Simulation summary

## delta-aluminum oxyhydroxide [Pmn2_1], temperature: 300
Boltzmann equation in the hybrid HSE06 results
HSE06-BTE ⟨κl⟩ at 300 K: 27.50 W/m·K
LTC in the most thermally resistive direction at 300 K from the phonon Boltzmann equation at the HSE06 level: 21.07 W/m·K
ratio of κL along the most conductive direction to that along the least conductive at 300 K (Boltzmann transport, HSE06): 1.83
avg. phonon linewidth/frequency (300 K, BTE, HSE06): 0.70 %
coherence (tunnelling) conductivity normalised to total κL at 300 K (HSE06 + BTE): 1.00 %
expt.: thermal conductivity 10.9 W/(m K) (polycrystal, 295 K, time-domain thermoreflectance)

## CuAl3As2Se2 [P-4m2], temperature: 300
Boltzmann equation in the hybrid HSE06 results
HSE06-BTE ⟨κl⟩ at 300 K: 9.46 W/m·K
LTC in the most thermally resistive direction at 300 K from the phonon Boltzmann equation at the HSE06 level: 5.25 W/m·K
ratio of κL along the most conductive direction to that along the least conductive at 300 K (Boltzmann transport, HSE06): 2.20
avg. phonon linewidth/frequency (300 K, BTE, HSE06): 1.16 %
coherence (tunnelling) conductivity normalised to total κL at 300 K (HSE06 + BTE): 0.86 %

## brunogeierite (iron orthogermanate), temperature: 300
Boltzmann equation in the hybrid HSE06 results
remark: without scattering by spins, k-mesh untested
HSE06-BTE ⟨κl⟩ at 300 K: 11.52 W/m·K
LTC in the most thermally resistive direction at 300 K from the phonon Boltzmann equation at the HSE06 level: 10.77 W/m·K
ratio of κL along the most conductive direction to that along the least conductive at 300 K (Boltzmann transport, HSE06): 1.10

## NiSO4 (nickel sulfate) [Cmcm], temperature: 300
Boltzmann equation in the hybrid HSE06 results
remark: without scattering by spins
HSE06-BTE ⟨κl⟩ at 300 K: 7.89 W/m·K
LTC in the most thermally resistive direction at 300 K from the phonon Boltzmann equation at the HSE06 level: 6.58 W/m·K
ratio of κL along the most conductive direction to that along the least conductive at 300 K (Boltzmann transport, HSE06): 1.43

## Cu2CdIn2Se5 [Cm], temperature: 300
Boltzmann equation in the hybrid HSE06 results
HSE06-BTE ⟨κl⟩ at 300 K: 4.50 W/m·K
LTC in the most thermally resistive direction at 300 K from the phonon Boltzmann equation at the HSE06 level: 4.24 W/m·K
ratio of κL along the most conductive direction to that along the least conductive at 300 K (Boltzmann transport, HSE06): 1.18
avg. phonon linewidth/frequency (300 K, BTE, HSE06): 3.87 %
coherence (tunnelling) conductivity normalised to total κL at 300 K (HSE06 + BTE): 3.22 %

## GeSi2O6 [C2], temperature: 300
Boltzmann equation in the hybrid HSE06 results
HSE06-BTE ⟨κl⟩ at 300 K: 5.22 W/m·K
LTC in the most thermally resistive direction at 300 K from the phonon Boltzmann equation at the HSE06 level: 3.92 W/m·K
ratio of κL along the most conductive direction to that along the least conductive at 300 K (Boltzmann transport, HSE06): 1.81
mean relative phonon linewidth at 300 K (HSE06): 2.0 %
relative coherence contribution to the lattice thermal conductivity at 300 K (HSE06): 5.35 %